According to HISS, C2CrTaV(11-20) (R3m) (film thickness 5.9 Å) has a theoretical VBM–CBM gap of 0.00 eV.
According to PBEsol, Al2Ir2La (P4/nmm) has an atomic volume of 18.5 A^3/atom.
According to BEEF-vdW, a neutral Rh-on-Mg antisite (next to 3 Ag, 4 Au, 6 Mg and 1 Rh) in AgAu2Mg4Rh (R-3m) (32-atom cell, chemical potentials of the pure elements) (remark: doubtful: it includes the strain energy of another functional's geometry) has a defect formation energy of 1.07 eV.
At the LDA level, the (110) surface of LaSO (Cmce) (8.0 Å film) shows a valence band maximum below the vacuum level of 3.84 eV.
At the PBEsol level, Ga2Rh2Sr(100) (P4/nmm) (film thickness 6.5 Å) shows a theoretical VBM–CBM gap of 0.00 eV.
At the r2SCAN+rVV10 level, a Pt-on-Au substitution in AuTi2V (P4/mmm) (1/8 substitution) shows a density of states within about 0.4 eV of the Fermi energy of 1.073 states/eV per atom.
At the optB86b-vdW level, a (100)-oriented slab of P3Tc2 (≈10 Å thick, P → Sb substitution at the outermost P sites) shows a density of states within about 0.2 eV of the Fermi energy of 0.536 states/eV per atom.
According to HSE06, an Ag-on-Sn substitution in Pb5S5SeSn (P3m1) (1/4 substitution) (remark: doubtful: it includes the strain energy of another functional's geometry) has a substitution energy E_sub of 0.88 eV.
According to MS1, MnNi3 (I4/mmm) (remark: not the ground state) has a density of states within about 0.4 eV of the Fermi energy of 0.836 states/eV per atom, a spin polarization near the Fermi level of -41.59 % and a maximum spin magnetic moment on a single atom of 3.550 μ_B. In the lab, MnNi3 (Pm-3m) shows an ordered moment of 3.18 μB (powder, for Mn, ordered, W = 0.905, neutron diffraction).
At the LDA level, a Si-on-Ga substitution in Ba2GaPt3 (Pmm2) (1/4 substitution) (remark: doubtful: it includes the strain energy of another functional's geometry) shows a substitution energy E_sub of -0.43 eV.
At the HSE06 level, the (110) surface of MnP-type IrSi (Pnma) (8.4 Å film) (remark: doubtful: it includes the strain energy of another functional's geometry) shows a surface energy γ of 2.31 J/m^2.
According to r²SCAN, CoIr2(001) (I4/mmm) (film thickness 10.9 Å) has a density of states within about 0.2 eV of the Fermi energy of 0.980 states/eV per atom, a spin polarization near the Fermi level of -5.22 % and a maximum spin magnetic moment on a single atom of 2.090 μ_B.
At the MVS level, GaLuO3 (R-3c) shows a directionally averaged hole effective mass (harmonic mean) of 1.435 m₀.
At the HSE06 level, Rh4P4Se3S (R3) shows a ρ_calc of 7.050 g/cm^3, an avg. NN distance rNN of 2.278 Å, a cell parameter a of 8.105 Å, a length of lattice vector c of 9.993 Å, an average distance from Se to its 4 nearest neighbors of 2.420 Å and an average distance from S to its 4 nearest neighbors of 2.375 Å.
According to r²SCAN, a neutral O vacancy (site 3 of 3) in IrO6Sr3 (P21/c) (40-atom cell, chemical potentials of the pure elements) (remark: not the ground state) has a defect formation energy of 3.15 eV.
At the HSE12 level, Be5MgNiO8 (Immm) shows a maximum phonon frequency at Γ (simulation cell) of 875.1 cm⁻¹.
At the HSEsol level, Ca2Mg4Zn(0001) (R-3m) (film thickness 7.4 Å) shows a theoretical VBM–CBM gap of 0.00 eV.
According to HSE06, a (100)-oriented slab of Au2Cu8Ge (slab thickness of about 13 Å, indexed in the ordered cell, Au atoms nearest the surface replaced with Pt) has a workfunction of 4.88 eV.
At the r²SCAN level, a neutral Ba vacancy (9-fold site) in Al5Ba5P (P-6m2) (calculated in a cell of 44 atoms) shows a density of states within about 0.4 eV of the Fermi energy of 0.301 states/eV per atom.
At the MACE-MPA-0 (machine-learned potential) level, a neutral Al-on-Zn antisite in AlBaZn2 (R-3m) (32-atom cell, chemical potentials of the pure elements) shows a defect formation energy of 0.11 eV.
According to PBEsol, the (11-20) surface of ZrPd2O6 (P-31m) (10.2 Å film) has a valence band maximum below the vacuum level of 6.55 eV.
At the HSE12 level, the (100) surface of ZrTiO4 (P-421m) (7.1 Å film) shows a theoretical VBM–CBM gap of 4.82 eV. As measured, bulk ZrTiO4 (alloy, Pbcn) has a band gap of 3.65 eV (diffuse reflectance at room temperature).
According to r2SCAN+D3(BJ), a two-dimensional structure of Hf2S8SnV (P2/m) (2 layers thick) has an avg. NN distance rNN of 2.459 Å, a vertical height h between the lowest and highest atoms of 9.076 Å and an average spacing between adjacent layers of 5.898 Å.
At the HSE06 level, Cd2HgSSe2(11-20) (P3m1) (film thickness 10.6 Å) shows a theoretical VBM–CBM gap of 1.75 eV.
According to PBEsol, MgZn2Zr(110) (Fm-3m) (film thickness 20.7 Å) has a workfunction of 4.36 eV.
At the PBEsol level, a (010)-oriented slab of Sb2Sc3Te (thickness ≈ 12 Å, indexed as {110} in the underlying cubic cell, Bi substituted for the outermost Sb) shows a density of states within about 0.2 eV of the Fermi energy of 0.686 states/eV per atom.
At the PET-MAD-S 1.6 (machine-learned potential) level, Ga2MgPt2 (Pmmn) shows an atomic volume of 16.8 A^3/atom.
According to SevenNet-l3i5 (machine-learned potential), Hf2MoSi2Ta (Pmc21) has a lowest Γ-point phonon frequency excluding acoustic modes (imaginary reported as negative) of 69.80 cm⁻¹.
According to MACE-MPA-0 (machine-learned potential), a Mo-on-Fe substitution in Co7Fe (Fm-3m) (1/4 substitution) has a substitution energy E_sub of 0.50 eV.
At the PBEsol level, Ag4CoSc5(110) (P4/mmm) (film thickness 6.9 Å) shows a surface energy γ of 1.30 J/m^2.
At the r2SCAN+rVV10 level, Zr substituting for Pb (6-fold site) in Pb3O4 (P42/mbc) (1 in 12) shows a substitution energy E_sub of -7.57 eV.
At the HSE06 level, a Pd-on-Cu substitution (next to 8 Cu and 4 Pt) in AuCu5Pt2 (I4/mmm) (1/20 substitution) shows a density of states within about 0.4 eV of the Fermi energy of 0.258 states/eV per atom.